Simulation summary

CdI₆Pb₂ in P3̄1m, No. 162, ultrathin sheet, 1L / r²SCAN+D3(BJ) / calculated E_g^dir 3.107 eV
AsS₂ in C2, No. 5 / mTASK / calculated E_g^dir 3.295 eV
Re2SSeTe2 in P-1 / mBEEF / calculated E_g^dir 0.976 eV
ORbTl(110) slab in C2/m, No. 12, t_film = 10.6 Å / HISS+SOC / calculated E_g^dir 2.640 eV
ordered Hf₀.₈Zr₀.₂S₀.₈Se₁.₂ in Cm, No. 8, ultrathin sheet, 2 monolayers / HISS / calculated E_g^dir 1.785 eV
SiGe in Fmmm, (001) surface, 14.6 Å film, hydrogen-capped / HSEsol / calculated E_g^dir 1.105 eV
CdCl₆Rb₂Sn(101̄0) slab in R3̄, No. 148, t_film = 6.6 Å / HSE06 / calculated E_g^dir 3.623 eV
Fr5HF4 in I4/m, (100) surface, 9.7 Å film / HSE06 / calculated E_g^dir 3.486 eV
SrSbS2I in P21/m, (010) surface, 15.7 Å film / LDA / calculated E_g^dir 1.806 eV
Cl₆CsV(110) slab in F4̄3m, No. 216, t_film = 17.7 Å / LDA / calculated E_g^dir 0.831 eV
Hf₂S₆Sn in P3̄1m, No. 162, ultrathin sheet, 3 monolayers / HSE12s / calculated E_g^dir 2.015 eV
AgCl₅Na₄(112̄0) slab in R3̄m, No. 166, t_film = 7.9 Å / BLYP / calculated E_g^dir 3.133 eV
GaAlS3 in Pnma, (010) surface, 7.1 Å film / SCAN / calculated E_g^dir 3.154 eV
ordered LiBa₀.₅Sr₀.₅Sb(112̄0) slab in P3̄m1, No. 164, t_film = 12.1 Å / r2SCAN / calculated E_g^dir 1.343 eV
Zn2TaN3 in Cmc21 / HISS / calculated E_g^dir 4.211 eV
Li₂RaS₄Si(100) slab in I4̄2m, No. 121, t_film = 6.6 Å / HSE06 / calculated E_g^dir 3.732 eV
AsCuGa₂Se₂(010) slab in Cmc2₁, No. 36, t_film = 3.4 Å / HSEsol / calculated E_g^dir 2.472 eV
ordered GaP₀.₂As₀.₆Sb₀.₂(010) slab in Cm, No. 8, t_film = 6.0 Å / HISS+SOC / calculated E_g^dir 1.343 eV
ordered WSSe₀.₅Te₀.₅ in Cm, No. 8, ultrathin sheet, 2 monolayers / r²SCAN+D3(BJ) / calculated E_g^dir 0.949 eV
BaFeH₈Mg₂ in P3̄m1, No. 164 / HISS / calculated E_g^dir 4.519 eV
Ba₂O₂S₂Si(010) slab in P2₁/m, No. 11, t_film = 9.1 Å / r2SCAN / calculated E_g^dir 3.639 eV
InSe₂ in C2/m, No. 12, ultrathin sheet, 3 monolayers / HSE06+D3 / calculated E_g^dir 1.471 eV
ordered HfS₁.₆Se₀.₄ in C2/m, No. 12 / LDA / calculated E_g^dir 0.918 eV
AlIn₂N₃ in P3̄m1, No. 164 / WC / calculated E_g^dir 1.162 eV
SrS2O6 in R3, sheet, 1 layer / rVV10 / calculated E_g^dir 5.487 eV
AlCuTe₂ in Pm, No. 6, ultrathin sheet, 3 monolayers / HSE06+D3 / calculated E_g^dir 1.597 eV [measured: bulk AlCuTe2 (I-42d): band gap = 2.18 eV (single crystal, 80 K, absorption edge from transmission and reflection)]
tetragonal AgCl₂Cs(100) slab, t_film = 5.0 Å / HSE06 / calculated E_g^dir 4.277 eV
Al₂BaSi₂(101) slab in I4/mmm, No. 139, t_film = 4.0 Å / HSE06 (remark: doubtful) / calculated E_g^dir 0.454 eV
Ag2HgBr4 in I-42m, (101) surface, 10.7 Å film / LDA / calculated E_g^dir 1.435 eV
InAl4PSb4 in I-4, (100) surface, 14.4 Å film / HSE06 / calculated E_g^dir 1.013 eV
Se₃Sn₂(010) slab in Pnma, No. 62, t_film = 6.0 Å / HSE06 (remark: doubtful: the cells may differ in a second way, such as a distortion that only some of them made, so their differences needn't come from the stated change) / calculated E_g^dir 2.094 eV
RhBi2 in P21/c, (010) surface, 6.8 Å film / HSEsol+SOC (remark: doubtful: the gap is so narrow that the bands may be crossed or inverted) / calculated E_g^dir 0.174 eV